Simulation summary

- Zn4Se3Br2 (space group I-4m2): r2SCAN+rVV10 atomic volume 24.5 A^3/atom
- AsGeSe (space group Pnna, no. 52): HSE06+D3 atomic volume 24.0 A^3/atom [experiment: volume 24.94 Å³/atom (diffraction)]
- cadmium beryllium telluride CdBe₄Te₅ (space group I4̄m2, no. 119): r2SCAN atomic volume 24.9 A^3/atom
- lutetium thorium silicide LuThSi₂ (space group C2/c, no. 15): r2SCAN atomic volume 22.3 A^3/atom